DFT results

compound & space group & case & experiment & method & volume [Å³ per atom] \\
\hline
Ag$_{2}$ZnGeSe$_{4}$ & No. 82 & - & - & DFT (PBEsol) & 24 \\
Ti$_{2}$GaB$_{3}$ & No. 44 & - & - & r2SCAN+D3(BJ) & 10 \\
TiCoAl2 & P4/mmm & - & - & TM & 13 \\
ordered ZnS$_{0.75}$Te$_{0.25}$ & No. 121 & - & - & r2SCAN+D4 & 21 \\
hexagonal GaS & - & ε_[0001] = +1.5%, uniaxial & unstrained GaS (P63/mmc): volume 21.57 Å³/atom (diffraction) & vdW-DF-C09 & 22 \\
GaAl$_{2}$N$_{3}$ & No. 156 & (0001) biaxial strain, ε = +2% & - & PET-OMat-S (machine-learned potential) & 11 \\
Ba$_{2}$LiAuAs$_{2}$ & No. 187 & - & - & HISS+SOC & 27 \\
CdTa$_{2}$O$_{6}$ & No. 12 & - & - & SevenNet-l3i5 (machine-learned potential) & 14 \\
Zn2Cl3Br & Pmm2 & - & - & rVV10 & 25 \\
CaLaNi & No. 63 & - & - & hybrid DFT (HSE06) & 30 \\
KLi5F6 & C2/m & - & - & DFT (PBEsol) & 10 \\
GaN & - & - & volume 11.52 Å³/atom (diffraction) & BEEF-vdW & 12 \\